trigonal ordered CdSe0.5Te0.5 in P3m1, trigonal by LDA → calculated band gap 0.0 eV
orthorhombic Mn5Sn2Si in Cmmm, orthorhombic by HSE06 → calculated band gap 0.0 eV
orthorhombic Zr3Ga3Al2 in Pmmm, orthorhombic, (100) biaxial strain, ε∥ = +1.5%, ε⊥ = 0 by PBEsol → calculated band gap 0.0 eV
Pt4Ag3Sn in I4/mmm by HSE06 → calculated band gap 0.0 eV
orthorhombic B3N2P in Fmm2, orthorhombic, under 3 GPa pressure by GFN1-xTB (tight binding) → calculated band gap 0.2 eV
hexagonal NbMnAl in P6_3/mmc, hexagonal, ferromagnetic (0001) sheets with alternating magnetization by HISS → calculated band gap 0.0 eV
HfPt6Ge6 in P6/mmm, on the lattice of HfCo6Ge6 by LDA → calculated band gap 0.0 eV
Pb4Hg2Se5Te in P-3m1 by LDA → calculated band gap 0.0 eV
monoclinic FeCoPd4Pt10 in C2/m, monoclinic by HSE12s → calculated band gap 0.0 eV
monoclinic Cd5HgS3Te3 in Cm, monoclinic, -0.8% (001) biaxial strain by PBEsol → calculated band gap 0.2 eV
tetragonal ordered Cs1.5Na0.5S in P-4m2, tetragonal by AM05 → calculated band gap 1.7 eV
MgHg3S4 in R3m, +0.8% biaxial strain in the (0001) plane by MS0 → calculated band gap 0.3 eV
rhombohedral ordered Zn0.4Cd0.6S0.6Se0.4 in R3m, rhombohedral by PBEsol → calculated band gap 0.5 eV
tetragonal La2Zn5Al3 in P-4m2, tetragonal, under 4.5 GPa pressure by optB88-vdW → calculated band gap 0.0 eV
beta-InSe, input structure in space group P63/mmc by DD-r²SCANH → calculated band gap 1.6 eV; vs lab value: band gap = 1.34 eV (as the energy of the lowest free exciton, at 17 K, by optical absorption, on a single crystal)
monoclinic Cs2H2Te in C2/c, monoclinic by evGW0@r²SCAN → calculated band gap 4.5 eV
monoclinic K2RuO2F4 in C2/m, monoclinic by DD-r²SCANH → calculated band gap 5.6 eV
rhombohedral Mg2Cd5Te7 in R3m, rhombohedral, +2.25% (0001) biaxial strain by HSE12s → calculated band gap 1.7 eV
ZrVW in Imma, +2.4% uniaxial strain along [001], other dimensions held by rev-vdW-DF2 → calculated band gap 0.0 eV
orthorhombic ordered LaPtSi0.5Ge1.5 in Amm2, orthorhombic, uniaxially strained by -3% along [001] by r2SCAN → calculated band gap 0.0 eV
Sr3Al3Si2SbO14 in P321, -1.5% biaxial strain in the (0001) plane by mBEEF → calculated band gap 5.1 eV
orthorhombic Ti3MoSi4 in Pmmm, orthorhombic, +3% (001) biaxial strain by HSE06 → calculated band gap 0.0 eV
tetragonal ordered PbHgSe0.5Te1.5 in P-4m2, tetragonal by GW (G0W0@r²SCAN) → calculated band gap 0.9 eV
zinc-blende CdS, uniaxially strained by +1% along [110] by mTASK → calculated band gap 2.9 eV; vs lab value: unstrained CdS (zincblende, F-43m): band gap = 2.31 eV
CaAuAs in P-62m by mBEEF → calculated band gap 0.0 eV
trigonal Zr3Ti3CN2 in P31m, trigonal by r2SCAN → calculated band gap 0.0 eV
monoclinic FeCoPd4Ni10 in C2/m, monoclinic, uniaxially strained by +1% along [010] by HSE06 → calculated band gap 0.0 eV
SrZnSi2O6 in R-3, on the lattice of SrZnC2O6 by HSE06 → calculated band gap 6.0 eV
tetragonal CrPt5P in P4/mmm, tetragonal, spiral order, spins rotating in 120° steps by AM05 → calculated band gap 0.0 eV
triclinic C18H12CuS12 in P-1, triclinic, +1.5% (010) biaxial strain by PBEsol+D3(BJ) → calculated band gap 0.0 eV
tetragonal SrBaBi in I4/mmm, tetragonal, keeping the SrBaSb lattice by LAK → calculated band gap 0.0 eV
rhombohedral CsCrTe2 in R3m, rhombohedral, under 1 GPa pressure by MN15 → calculated band gap 1.7 eV